## Ti₃Mo₂Al (P4/mmm), at 4 GPa
r²SCAN+SOC results
average volume per atom: 15.6 Å3/atom

## NbCuCo (P6₃/mmc)
HSE06 results
average volume per atom: 13.1 Å3/atom

## CFN (Imm2), at 3 GPa
HSE06+D3 results
average volume per atom: 13.5 Å3/atom

## Mn₂Cd₅Ga (Pbam)
PET-OMat-S (machine-learned potential) results
average volume per atom: 19.1 Å3/atom

## Y4PSb3 (Cmmm)
PBEsol results
average volume per atom: 26.9 Å3/atom

## perovskite BiInO₃ (Pna2₁), biaxially strained by +0.75% in the (100) plane
r²SCAN results
average volume per atom: 14.3 Å3/atom
observed: unstrained BiInO3 (Pna21): volume = 13.99 Å³/atom (diffraction)

## PtN2 (Pa-3), +0.5% uniaxial strain along [001]
r²SCAN results
average volume per atom: 9.4 Å3/atom

## InSe (I4/mmm), biaxially strained by -1% in the (110) plane
r²SCAN results
average volume per atom: 24.7 Å3/atom

## Ta3TiC4 (Pm-3m)
PBEsol results
average volume per atom: 10.7 Å3/atom

## Ta₃Zn (Pm-3n)
PBEsol results
average volume per atom: 16.7 Å3/atom

## VSb3Se8 (R-3m)
vdW-DF2 results
average volume per atom: 29.4 Å3/atom

## CO₂-III, uniaxially strained by +2.4% along [100]
rev-vdW-DF2 results
average volume per atom: 14.5 Å3/atom
observed: unstrained CO2 (Pa-3): volume = 14.82 Å³/atom (150 K, diffraction)

## trirutile Li₂TiF₆, at 6 GPa
PBEsol results
average volume per atom: 9.7 Å3/atom
observed: Li2TiF6 (P42/mnm) at ambient pressure: volume = 10.64 Å³/atom (diffraction)

## C₆H₁₄N₄O₄S₂ (P-1)
PET-OMat-S+D3(BJ) (machine-learned potential) results
average volume per atom: 10.0 Å3/atom
observed: volume = 10.85 Å³/atom (300 K, diffraction)

## La₄Ti₃O₁₂ (R-3), biaxially strained by +0.8% in the (0001) plane
PET-OMat-S (machine-learned potential) results
average volume per atom: 12.7 Å3/atom
observed: unstrained La4Ti3O12 (R-3): volume = 12.33 Å³/atom (diffraction)

## Bi₂YInO₆ (Pc)
PBEsol results
average volume per atom: 14.5 Å3/atom

## LaAuZnBi₂ (P3m1)
PET-OMat-S (machine-learned potential) results
average volume per atom: 30.7 Å3/atom

## RhPt₈ (I4/mmm), uniaxially strained by -0.75% along [001]
MACE-MPA-0 (machine-learned potential) results
average volume per atom: 15.5 Å3/atom

## PdCu₂Si (P4/mmm)
r²SCAN results
average volume per atom: 12.6 Å3/atom

## Cd3In2Al (Cmmm), -1.2% biaxial strain in the (001) plane
PET-MAD-S 1.6 (machine-learned potential) results
average volume per atom: 22.8 Å3/atom

## LuNbSe₄ (C2/c), biaxially strained by +0.5% in the (001) plane
r²SCAN results
average volume per atom: 24.4 Å3/atom

## Li2ZnGeO4 (I-42m)
SevenNet-l3i5 (machine-learned potential) results
average volume per atom: 11.2 Å3/atom

## C2Cl4N3P (Cmcm), at 1 GPa
r²SCAN+D4 results
average volume per atom: 18.1 Å3/atom

## RhSbS (Pmn2₁)
r²SCAN results
average volume per atom: 19.3 Å3/atom